Calculated properties

Q: What does HSE give for Ba2BiTaO6 (R-3) ([1-100], [0001] shear strain component = +2.4%) (remark: doubtful)?
A: The hole effective mass (harmonic mean over directions) is 0.393 m_e.

Task: estimate the GGA-PBEsol result for LiScO2 (R-3m).
Answer: E_f -2.92 eV/atom

Task: estimate the GGA-PBEsol result for U2N2Te (I4/mmm).
Answer: density of states N(E) averaged over approximately EF ± 0.2 eV 1.451 states/eV per atom, spin polarization near the Fermi level 97.98 % and maximum local spin moment 1.462 μ_B

Task: estimate the r²SCAN result for AgGaP2SeS5 (P1).
Answer: me* 0.37 m_e

Q: What does DFT-LDA give for CoPtSi (P63/mmc)?
A: The average volume per atom is 11.9 A^3/atom.

Task: estimate the r²SCAN result for TiPt3Al5 (Imm2) (under uniaxial strain of +1% in the [100] direction).
Answer: average volume per atom 17.5 A^3/atom

Q: What does SevenNet-0 (machine-learned potential) give for Na3Mn2SbO6 (C2/m)?
A: The average volume per atom is 12.2 A^3/atom.
In the lab, it shows a volume of 11.72 Å³/atom (298 K, diffraction).

Q: What does r²SCANh give for Sb4Se3Te3 (R-3m)?
A: The theoretical direct gap Eg,dir is 0.314 eV.

Task: estimate the PET-OMat-S (machine-learned potential) result for YNi2Ga (P63/mmc).
Answer: Hill-averaged shear modulus GH 44.90 GPa, E_VRH 116.6 GPa, second-order elastic constant C11 196.2 GPa, second-order elastic constant C12 88.00 GPa, second-order elastic constant C13 56.48 GPa and second-order elastic constant C33 117.2 GPa

Q: What does RS-DDH give for TiZrO4 (C2/m) (+3% uniaxial strain along [001]) (remark: doubtful: the result may have an error that comes from the set-up or the analysis)?
A: The lowest photon energy hν with α ≥ 10 μm⁻¹ is 5.300 eV.

Task: estimate the GGA-PBEsol result for HfMn2Ni9 (P4/mmm) (-0.75% uniaxial strain along [100]).
Answer: theoretical band gap Eg 0.00 eV

Task: estimate the DD-RSH-CAM result for GaTaO4 (Cmmm).
Answer: theoretical direct gap Eg,dir 4.780 eV

Q: What does vdW-DF-C09 give for CaScPb6 (P4/mmm) (remark: doubtful: it includes the strain energy of another functional's geometry)?
A: The E_f is -0.28 eV/atom.

Q: What does HSE give for ScIr2Cd (Fm-3m) (fixed ScIr2In cell)?
A: The theoretical band gap Eg is 0.00 eV.

Task: estimate the MACE-MPA-0 (machine-learned potential) result for Ru2Co4Ag (R3m).
Answer: E_f 0.26 eV/atom

Q: What does r²SCAN+D3(BJ) give for C10H12Cl2AuN4O2 (P-1)?
A: The E_f is -0.19 eV/atom.

Q: What does GGA-PBEsol give for Sr2RhAl (R3m)?
A: The lowest ω_opt(Γ) (< 0 if imaginary) is 70.54 cm-1.

Task: estimate the GGA-PBEsol result for MnCo2Ge (Fm-3m).
Answer: reflectance at 589 nm 58.63 %, real refractive index (589 nm) 4.649, real refractive index (193 nm) 1.947 and optical extinction coefficient at a wavelength of 193 nm 1.736

Task: estimate the Stillinger-Weber (force field) result for Hg4ZnSeTe4 (I-4m2).
Answer: lowest ω_opt(Γ) (< 0 if imaginary) 30.24 cm-1

Q: What does r²SCAN give for AlSr2NbO6 (P4/mmm)?
A: The mass density is 5.392 g/cm3, the average nearest-neighbor distance is 2.084 Å, the lattice constant a is 3.932 Å, the c-axis lattice parameter is 7.792 Å and the average of the 2 shortest interatomic distances from the Sr site is 2.597 Å.

Q: What does MEAM (force field) give for Mn3FeNi2 (P4/mmm)?
A: The average volume per atom is 11.8 A^3/atom.

Q: What does MS2 give for BeHgPbSe4 (Ama2)?
A: The theoretical band gap Eg is 0.00 eV.

Q: What does r²SCAN give for VMoFe2As4 (Pm)?
A: The mass density is 7.566 g/cm3, the average nearest-neighbor distance is 2.429 Å, the lattice constant a is 5.797 Å, the b is 3.382 Å, the c-axis lattice parameter is 6.250 Å and the lattice parameter β (conventional cell) is 90.34 °.

Task: estimate the r²SCAN result for MoNiAg2Al6 (Amm2) (at 9 GPa).
Answer: longest Ni–neighbour distance in the first coordination sphere 2.751 Å and (V − V0)/V0 -6.038 %